First-principles data

PBEsol run on Sb2O5 (P21/c) finished: lattice constant a = 9.806 Å, lattice constant b = 4.870 Å, lattice constant c = 7.229 Å, density = 6.646 g/cm³, mean distance to the nearest neighbour = 1.952 Å, β of the conventional cell = 110.5 °; vs observed: Sb2O5 (C2/c): density 6.7 g/cm³
PBE run on Li2ZnSnSe4 (I-4) finished: lattice constant a = 5.984 Å, lattice constant c = 11.40 Å, density = 4.179 g/cm³, mean distance to the nearest neighbour = 2.517 Å, shortest distance from Sn to its first shell of neighbours = 2.573 Å, longest distance from Sn to its first shell of neighbours = 2.573 Å; vs observed: Li2ZnSnSe4 (monoclinic, Pc): density 4.362 g/cm³ (calculated from X-ray cell)
PBEsol run on Ag2ZnSnS4 (I-42m), +1.5% biaxial strain in the (110) plane finished: lattice constant a = 5.475 Å, lattice constant c = 12.06 Å, density = 4.853 g/cm³, mean distance to the nearest neighbour = 2.401 Å, shortest distance from Zn to its first shell of neighbours = 2.344 Å, longest distance from Zn to its first shell of neighbours = 2.365 Å; vs observed: unstrained Ag2ZnSnS4 (pirquitasite, I-4): density 4.822 g/cm³ (calculated from X-ray cell, X-ray diffraction); unstrained Ag2ZnSnS4 (pirquitasite, stannite type, I-42m): a = 5.786, c = 10.829 Å
PBE+D3(BJ) run on HfSTe (P3m1) finished: lattice constant a = 3.735 Å, lattice constant c = 6.242 Å, density = 7.448 g/cm³, mean distance to the nearest neighbour = 2.647 Å, shortest distance from S to its first shell of neighbours = 2.530 Å, longest distance from S to its first shell of neighbours = 2.530 Å
PBEsol run on wurtzite cadmium(II) sulfide (P63mc), uniaxial strain ε = -0.8% along [11-20] finished: lattice constant a = 4.133 Å, lattice constant c = 6.734 Å, density = 4.845 g/cm³, mean distance to the nearest neighbour = 2.522 Å, shortest distance from S to its first shell of neighbours = 2.522 Å, longest distance from S to its first shell of neighbours = 2.529 Å; vs observed: unstrained CdS (P63mc): density 4.82 g/cm³ (300 K); unstrained CdS (hexagonal, P63mc): a = 4.137 Å
PBE run on SnPbGe2 (R3m), uniaxial strain ε = -0.5% along [0001] finished: lattice constant a = 4.471 Å, lattice constant c = 21.77 Å, density = 6.227 g/cm³, mean distance to the nearest neighbour = 2.710 Å, shortest distance from Pb to its first shell of neighbours = 2.750 Å, longest distance from Pb to its first shell of neighbours = 2.772 Å
PBEsol run on YSc4N5 (R-3m), -3% biaxial strain in the (0001) plane finished: lattice constant a = 3.122 Å, lattice constant c = 39.99 Å, density = 4.999 g/cm³, mean distance to the nearest neighbour = 2.232 Å, shortest distance from N to its first shell of neighbours = 2.220 Å, longest distance from N to its first shell of neighbours = 2.328 Å
r2SCAN run on bismuthyl bromide (Pnma), +1.5% equibiaxial strain in (001) finished: lattice constant a = 7.510 Å, lattice constant b = 3.972 Å, lattice constant c = 9.220 Å, density = 7.364 g/cm³, mean distance to the nearest neighbour = 2.454 Å, shortest distance from Bi to its first shell of neighbours = 2.146 Å; vs observed: unstrained BiOBr (tetragonal, P4/nmm): density 8.082 g/cm³ (288 K)
PBE run on Pt7NiGeSi7 (Pm), uniaxial strain ε = +1.2% along [010] finished: lattice constant a = 8.182 Å, lattice constant b = 3.649 Å, lattice constant c = 8.187 Å, density = 11.53 g/cm³, mean distance to the nearest neighbour = 2.413 Å, shortest distance from Si to its first shell of neighbours = 2.365 Å
PBEsol run on zinc silicon nitride (P3m1), +2.4% equibiaxial strain in (0001) finished: lattice constant a = 3.117 Å, lattice constant c = 5.154 Å, density = 4.652 g/cm³, mean distance to the nearest neighbour = 1.797 Å, shortest distance from N to its first shell of neighbours = 1.663 Å, longest distance from N to its first shell of neighbours = 2.093 Å
PBE run on ordered Hf0.2Zr0.8N (R-3m), +2% equibiaxial strain in (0001) finished: lattice constant a = 3.306 Å, lattice constant c = 39.06 Å, density = 8.264 g/cm³, mean distance to the nearest neighbour = 2.299 Å, shortest distance from Zr to its first shell of neighbours = 2.306 Å, longest distance from Zr to its first shell of neighbours = 2.346 Å
PBEsol run on Na2IrO3 (C2/m), +1.2% uniaxial strain along [010] finished: lattice constant a = 5.441 Å, lattice constant b = 9.550 Å, lattice constant c = 5.547 Å, density = 7.006 g/cm³, mean distance to the nearest neighbour = 2.115 Å, shortest distance from Ir to its first shell of neighbours = 2.032 Å; vs observed: Na2IrO3 (C2/m): a = 5.43, b = 9.4, c = 5.61 Å (single crystal, single-crystal XRD, on the paper's own axes)
PBE run on CdZnSSe (Cm), +3% biaxial strain in the (010) plane finished: lattice constant a = 15.73 Å, lattice constant b = 4.002 Å, lattice constant c = 10.14 Å, density = 4.675 g/cm³, mean distance to the nearest neighbour = 2.474 Å, shortest distance from Cd to its first shell of neighbours = 2.573 Å
rev-vdW-DF2 run on Pb2ZnSe3 (I4/mmm) finished: lattice constant a = 4.281 Å, lattice constant c = 17.37 Å, density = 7.476 g/cm³, mean distance to the nearest neighbour = 2.673 Å
PBEsol run on In4Al3P3As4 (R3m) finished: lattice constant a = 4.117 Å, lattice constant c = 70.62 Å, density = 4.483 g/cm³, mean distance to the nearest neighbour = 2.468 Å, shortest distance from As to its first shell of neighbours = 2.495 Å, longest distance from As to its first shell of neighbours = 2.635 Å
PBEsol run on barium monosilicide (Cmcm), -3% equibiaxial strain in (001) finished: lattice constant a = 4.831 Å, lattice constant b = 11.60 Å, lattice constant c = 4.146 Å, density = 4.727 g/cm³, mean distance to the nearest neighbour = 2.904 Å, shortest distance from Ba to its first shell of neighbours = 3.336 Å; vs observed: BaSi (Cmcm): a = 5.028, b = 11.929, c = 4.131 Å (diffraction, on the paper's own axes); unstrained BaSi (Cmcm): density 4.433 g/cm³ (X-ray)
PBE run on Ti2Sn2MoSe10, sheet finished: lattice constant a = 6.365 Å, lattice constant b = 18.53 Å, mean distance to the nearest neighbour = 2.581 Å, height between the outermost atoms = 3.220 Å
PBEsol run on rock-salt NaBr (Fm-3m) finished: lattice constant a = 5.931 Å, density = 3.276 g/cm³, mean distance to the nearest neighbour = 2.965 Å; vs observed: a = 5.973 Å (cubic, 298 K, asymmetric X-ray film method), density 3.2 g/cm³ (cubic, 298 K)
PBE run on palladium(IV) oxide (I41/amd), uniaxial strain ε = -0.5% along [001] finished: lattice constant a = 3.983 Å, lattice constant c = 9.721 Å, density = 5.963 g/cm³, mean distance to the nearest neighbour = 1.984 Å, shortest distance from O to its first shell of neighbours = 1.984 Å, longest distance from O to its first shell of neighbours = 2.041 Å; vs observed: unstrained PdO2 (rutile, P42/mnm): density 7.44 g/cm³ (powder, pycnometric)
PBEsol run on BaPbHf2O6 (P4/mmm) finished: lattice constant a = 4.132 Å, lattice constant c = 8.259 Å, density = 9.392 g/cm³, mean distance to the nearest neighbour = 2.231 Å, shortest distance from O to its first shell of neighbours = 2.043 Å, longest distance from O to its first shell of neighbours = 2.087 Å
r2SCAN run on ordered TaSi0.5Ge0.5 (Immm) finished: lattice constant a = 3.591 Å, lattice constant b = 4.755 Å, lattice constant c = 7.570 Å, density = 11.89 g/cm³, mean distance to the nearest neighbour = 2.586 Å
PBEsol run on ordered Ba0.5Sr0.5ZrO3 (Amm2), -1% equibiaxial strain in (001) finished: lattice constant a = 8.234 Å, lattice constant b = 5.825 Å, lattice constant c = 5.945 Å, density = 5.864 g/cm³, mean distance to the nearest neighbour = 2.199 Å, shortest distance from O to its first shell of neighbours = 2.039 Å
PBEsol run on Na3AgH4O4 (Cm) finished: lattice constant a = 10.88 Å, lattice constant b = 6.947 Å, lattice constant c = 3.388 Å, density = 3.269 g/cm³, mean distance to the nearest neighbour = 1.428 Å, β of the conventional cell = 103.7 °
LDA run on SrRu2SnO6 (P4/mmm), 8 GPa finished: lattice constant a = 3.836 Å, lattice constant c = 7.627 Å, density = 7.463 g/cm³, mean distance to the nearest neighbour = 2.067 Å